Computed values

| compound | space group | system | expt. | functional | remark | result |
|---|---|---|---|---|---|---|
| orthorhombic Al1 Ba2 Zn1 | Imm2, no. 44 | ε_biax = -2.25% in the (100) plane, all other strains zero | - | N12 | - | mean in-plane stress, positive in tension -1.945 GPa |
| tetragonal Mn1 Pt1 Zn2 | I4/mmm, no. 139 | pressurized to 3 GPa | - | HSE06 | - | volume 14.4 Å³/atom |
| trigonal ordered Hf0.8Ti0.2S0.2Se1.8 | P3m1, no. 156 | - | - | HSE06+D3(BJ) | - | calculated band gap 0.59 eV |
| Ir3Co4 | Immm | - | - | PBEsol+SOC | - | calculated band gap 0.00 eV |
| tetragonal Co1 Ga1 Ru1 Ta1 | P-42m, no. 111 | - | - | r2SCAN | - | density of states within about 0.4 eV of the Fermi level 0.264 states/eV per atom; spin polarisation near the Fermi level 89.19 %; largest spin moment on one atom 1.196 μB |
| tetragonal B1 Mn2 | I4/mcm, no. 140 | pressurized to 8 GPa | B1 Mn2 (I4/mcm) at ambient pressure: volume = 9.29 Å³/atom (diffraction) | PET-OMAD-S (machine-learned potential) | - | volume 8.3 Å³/atom |
| hexagonal Cl2 I1 Li1 | P63/mmc, no. 194 | pressurized to 0.5 GPa | - | TASK | - | calculated smallest direct gap 1.716 eV |
| rhombohedral In1 Pt3 Sc4 | R-3m, no. 166 | - | - | HSE06 | - | bulk modulus 124 GPa |
| tetragonal ordered Cd0.2Zn0.8O | I4/mmm, no. 139 | (001)-plane biaxial strain: +1% | - | HSE06 | - | lattice constant a 3.155 Å; lattice constant c 21.54 Å; density 7.030 g/cm³; mean distance to the nearest neighbour 2.087 Å; shortest distance from Zn to its first shell of neighbours 2.043 Å; longest distance from Zn to its first shell of neighbours 2.288 Å |
| FePt3Pd12 | P4/mmm | at 5 GPa | - | r2SCAN | - | net moment 0.52 μB/atom |
| S2 Ta1 | - | 2D sheet, uniaxial strain εyy = +1.2%, y in-plane and ⊥ shortest lattice vector | - | LDA | - | density of states within about 0.2 eV of the Fermi level 0.811 states/eV per atom |
| triclinic Br1 Cl1 I1 Y1 | P-1, no. 2 | - | - | r2SCAN+D3(BJ) | - | mean electron mass 1.28 m_e |
| rhombohedral Co4 Ga2 Mn1 V1 | R-3m, no. 166 | ε_biax = +3% in the (0001) plane, all other strains zero | - | r2SCAN | doubtful | net moment 0.85 μB/atom |
| trigonal ordered Sc0.5Ga0.5Y3N4 | P3m1, no. 156 | in the unit cell of ScIn6GaN8 | - | r2SCAN | - | onset of strong absorption (10 per μm) 3.589 eV; reflectance at 589 nm 20.72 %; refractive index at 589 nm 2.671; extinction coefficient at 589 nm 0.000; refractive index at 193 nm 2.432; extinction coefficient at 193 nm 1.832 |
| cubic ordered Zr0.75Ti0.25O2 | P-43m, no. 215 | (001)-plane biaxial strain: +2.4% | - | LDA+U | - | calculated band gap 3.48 eV |
| CuAsTe | Pbcn | - | - | r2SCAN+rVV10 | - | density of states within about 0.4 eV of the Fermi level 0.185 states/eV per atom |